Calculated properties

WP [I4<sub>1</sub>md, no. 109] | MACE-MPA-0 (machine-learned potential) | V/N: 14.2 A^3/atom [expt.: WP (Pnma): volume 14.39 Å³/atom (diffraction)]
TaSbO<sub>5</sub> [Amm2, no. 38] | SevenNet-l3i5 (machine-learned potential) | V/N: 14.1 A^3/atom
Mn2YBaO5 [P4/mmm], +1.2% uniaxial strain parallel to [001] | PET-OMat-S (machine-learned potential) (remark: not the ground state) | V/N: 13.9 A^3/atom [expt.: unstrained Mn2YBaO5 (P4/nmm): volume 13.08 Å³/atom (diffraction)]
YLa [R3m, no. 160] | PET-OMAD-S (machine-learned potential) | V/N: 32.6 A^3/atom
Ni<sub>6</sub>CoMn [P4/mmm, no. 123], uniaxial strain ε = -2% along [110] | PET-OMat-S (machine-learned potential) | V/N: 11.0 A^3/atom
CaF2-type NiSi<sub>2</sub>, (110) in-plane biaxial strain of -2.4% | GFN1-xTB (tight binding) | V/N: 14.9 A^3/atom [expt.: unstrained NiSi2 (Fm-3m): volume 13.17 Å³/atom (diffraction)]
NiCr<sub>2</sub>B<sub>2</sub> [Cmcm, no. 63] | DFT-PBE | V/N: 8.9 A^3/atom
SnMgSeTe [R3m, no. 160] | WC | V/N: 26.8 A^3/atom
brookite TiO<sub>2</sub> [Pbca, no. 61], (010) in-plane biaxial strain of -0.8% | MACE-MPA-0+D3(BJ) (machine-learned potential) | V/N: 10.8 A^3/atom [expt.: unstrained TiO2 (Pbca): volume 10.72 Å³/atom (diffraction)]
cubic BaZrO3 [Pm-3m], started as P4mm | DFT-PBE | V/N: 15.3 A^3/atom [expt.: volume 14.73 Å³/atom (diffraction)]
V<sub>4</sub>Ni<sub>3</sub>SrO<sub>12</sub> [P-1, no. 2] | PBE+U | V/N: 10.4 A^3/atom
SnPtS2Se2 [C2/m] | PBE+D3(BJ) | V/N: 21.2 A^3/atom